Ca3P4 (calcium phosphide) (No. 43) was studied in PBEsol, where its energy of formation equals -1.0 eV per atom.

Within PBE, AlBP2 (R3m) is found to have an energy of formation of -0.2 eV per atom.

Within MACE-MPA-0 (machine-learned potential), Ti4Al2CO (No. 164) is found to have an energy of formation of -1.1 eV per atom.

TiNbN2 (P4/mmm) was studied in PBE (remark: doubtful: it includes the strain energy of another functional's geometry), where its energy of formation equals -1.3 eV per atom.

Within PBE, CdAl (Fd-3m) (remark: doubtful: it includes the strain energy of another functional's geometry) is found to have an energy of formation of 0.2 eV per atom.

In the lab, Ni3TeO6 (R3) shows a formation enthalpy of -1265 kJ/mol (powder, 298 K, transpiration vapour pressure). Within LAK, trinickel tellurate (Ni3TeO6) (No. 146) (remark: doubtful: it includes the strain energy of another functional's geometry) is found to have an energy of formation of -1.4 eV per atom.

TiGe2S2O4 (P1) was studied in SevenNet-l3i5 (machine-learned potential), where its energy of formation equals -1.5 eV per atom.

Within PET-OMAD-S (machine-learned potential), SrHfAu8Sb4 (C2/m) is found to have an energy of formation of -0.2 eV per atom.

Within PBE+U, Eu2IrRhGe2 (europium iridium rhodium germanide) (No. 26) is found to have an energy of formation of -0.6 eV per atom.

EuH2 (Fm-3m) was studied in PET-OMat-S (machine-learned potential), where its energy of formation equals -0.6 eV per atom.

Within PBE, Cd4Zn3S7 (cadmium zinc sulfide) (No. 44) is found to have an energy of formation of -0.7 eV per atom.

Hf2ZrTiSi4 (hafnium zirconium titanium silicide) (No. 6) was studied in SCAN (remark: doubtful: it includes the strain energy of another functional's geometry), where its energy of formation equals -0.8 eV per atom.

Within PET-MAD-S 1.6 (machine-learned potential), VZr2NbSi4 (vanadium zirconium niobium silicide) (No. 47) is found to have an energy of formation of -0.4 eV per atom.

PbSi4C5 (No. 82) was studied in PET-MAD-S 1.6 (machine-learned potential), where its energy of formation equals 0.1 eV per atom.

Within PBE, Ga3Al2N3Sb2 (No. 160) (remark: doubtful: it includes the strain energy of another functional's geometry) is found to have an energy of formation of -0.3 eV per atom.

Within rev-vdW-DF2, VSn2S6 (P-3m1) is found to have an energy of formation of -0.6 eV per atom.

CrNbCN (No. 160) was studied in r2SCAN (remark: doubtful: it includes the strain energy of another functional's geometry), where its energy of formation equals -0.7 eV per atom.

Within PBE, MgCdZn3O5 (magnesium cadmium zinc oxide) (No. 160) is found to have an energy of formation of -1.5 eV per atom.

SnC6 (P6/mmm) was studied in PBE, where its energy of formation equals 0.1 eV per atom.

LiNbSe3 (lithium niobium selenide) (No. 167) was studied in PBEsol, where its energy of formation equals -0.7 eV per atom.

Ga3N2P (No. 156) was studied in PBE (remark: doubtful: it includes the strain energy of another functional's geometry), where its energy of formation equals -0.2 eV per atom.

Cd2GeSiO6 (No. 146) was studied in PBEsol, where its energy of formation equals -1.8 eV per atom.

intermetallic TaWCo6 (No. 123) was studied in PBE (remark: doubtful: it includes the strain energy of another functional's geometry), where its energy of formation equals -0.1 eV per atom.

Within LDA, K4ZnBiAs (potassium zinc bismuth arsenide) (No. 160) is found to have an energy of formation of -0.4 eV per atom.